{"compound": "L12 Au₃Li", "method": "optB88-vdW", "mean atomic volume [Å^3/atom]": 16.9, "observed": "volume = 15.68 Å³/atom (diffraction)"}